Simulation summary

LiAg2TaS4 (space group I-42m) was studied in r²SCAN+rVV10, where its mass density equals 5.17 g cm⁻³, its decomposition energy ΔEd (compound minus competing phases) equals 57 meV/atom and its E_coh equals 4.35 eV/atom.
V3PN (space group Cmcm, orthorhombic) was studied in r²SCAN, where its average volume per atom equals 11.0 Å³/atom.
the (001) CsCaAl6Si2 surface (space group P4/mmm, tetragonal) (alternative termination) was studied in PBE, where its surface energy per unit area equals 0.48 J/m^2.
The (101) surface of LiSbClF5 (space group P1) (against: InP) was studied in r²SCAN+rVV10, where its ionization potential (same functional as the slab calculation) equals 9.43 eV and its electron affinity (EA) from the exchange-correlation functional used for the slab equals 5.22 eV.
Within r²SCAN, Zr2AlGe (space group Amm2, orthorhombic) is found to have a magnetic moment of 0.00 μB/atom.
PbCl2 (lead(II) chloride) (space group Fm-3m, cubic) was studied in r²SCAN, where its bulk modulus B0 equals 42 GPa. Experiment gives PbCl2 (Pnma) a bulk modulus of 34 GPa (powder, high-pressure XRD equation of state).
chalcopyrite copper gallium disulfide (space group I-42d, tetragonal) was studied in r²SCAN, where its mass density equals 4.41 g cm⁻³ and its E_coh equals 3.87 eV/atom. When it is measured, the density is 4.29 g/cm³ (chalcopyrite).
Within r²SCAN+rVV10, CsRu2P2 (space group Amm2, orthorhombic) is found to have an E_f of -0.66 eV/atom.
Within VASP (LDA), In knocked out of InSb at +1% strain is found to have an atomic displacement threshold energy (Ed) of 5.98 eV, an energy barrier to the displaced atom's return of 0.465 eV and a pair relaxation volume ΔV_rel of -16.7 Å^3.
Si: the Si(001) surface with 1 B and 2 Ga added, structure cbd3f9 was studied in r²SCAN, where its energy relative to the starting structure equals -0.15 eV.
Within PET-OMat, on slabs that it relaxed and DFT didn't, Tl3PO4 (thallous phosphate) (space group P63, hexagonal) is found to have a mean surface energy γ of the equilibrium morphology, with slab geometries optimised by an ML potential alone of 0.12 J/m^2, a surface area contribution of the main facet family to the equilibrium morphology (slabs optimised with an ML potential alone) of 69 %, a flatness of the equilibrium crystal shape from slabs relaxed only with a machine-learned interatomic potential of 1, an elongation ratio of the Wulff construction (ML-potential-relaxed slabs, no DFT relaxation) of 2.06 and a sphericity of the equilibrium crystal shape (MLIP-only slab relaxation) of 0.86.
PbSb2O6-type strontium metaantimonate was studied in r²SCAN, where its mass density equals 5.42 g cm⁻³, its decomposition energy ΔEd (compound minus competing phases) equals -104 meV/atom and its E_coh equals 4.74 eV/atom.
NaBaPtSb (space group F-43m, cubic) was studied in r²SCAN, where its average volume per atom equals 24.6 Å³/atom.
ThRu6P4 (space group P-6m2, hexagonal) was studied in r²SCAN, where its calculated VBM–CBM gap equals 0.00 eV.
Li2BN2 (space group I4/mmm) was studied in PBE, where its E_f equals -0.46 eV/atom.
TiN: the TiN(001) surface with 2 Cl and 1 H added, and 1 Ti removed, structure 2eeb20 was studied in r²SCAN, where its energy relative to the starting structure equals -0.99 eV.